Calculated properties

Task: estimate the r2SCAN0 result for stolzite (lead(II) tungstate).
Answer: length of lattice vector a 5.465 angstrom and lattice constant c 11.973 angstrom
In the lab, it shows a = 5.45, c = 12.03 Å (H0_4).

Task: estimate the DFT-PBEsol result for PbVO3Cl (space group Pnma).
Answer: length of lattice vector a 10.088 angstrom, unit-cell parameter b 5.246 angstrom and lattice constant c 7.112 angstrom
In the lab, it shows a = 10.03, b = 5.273, c = 7.173 Å (295 K, powder X-ray diffraction, on the paper's own axes).

Q: What does PBE+D3 give for α-germanium(II) selenide (space group Pnma) (remark: D3 may have made this false)?
A: The length of lattice vector a is 10.953 angstrom, the unit-cell parameter b is 3.875 angstrom and the lattice constant c is 4.434 angstrom.
Experiment gives it a = 10.818, b = 3.833, c = 4.388 Å (powder XRD, on the paper's own axes).

Task: estimate the LAK result for ferruccite (sodium fluoborate) (space group Cmcm).
Answer: length of lattice vector a 6.663 angstrom, unit-cell parameter b 5.972 angstrom and lattice constant c 6.677 angstrom
When NaBF4 (Cmcm) is measured, a = 6.842, b = 6.272, c = 6.795 Å (293 K, synchrotron powder XRD, on the paper's own axes).

Q: What does RPBE give for Pt2B (space group P63/mmc)?
A: The length of lattice vector a is 2.959 angstrom and the lattice constant c is 10.467 angstrom.

Task: estimate the PBE+D3 result for CsPbI2Br (space group Pnma).
Answer: length of lattice vector a 8.971 angstrom, unit-cell parameter b 11.632 angstrom and lattice constant c 8.597 angstrom

Task: estimate the AM05 result for holmium orthocobaltite (space group Pnma).
Answer: length of lattice vector a 5.434 angstrom, unit-cell parameter b 7.274 angstrom and lattice constant c 5.041 angstrom
Experimentally, it has a = 5.416, b = 7.375, c = 5.144 Å (diffraction, on the paper's own axes).

Q: What does DFT-HSE06 give for B19 MoPt?
A: The length of lattice vector a is 4.448 angstrom, the unit-cell parameter b is 2.704 angstrom and the lattice constant c is 4.959 angstrom.
In the lab, it shows a = 4.475, b = 2.729, c = 4.914 Å (on the paper's own axes).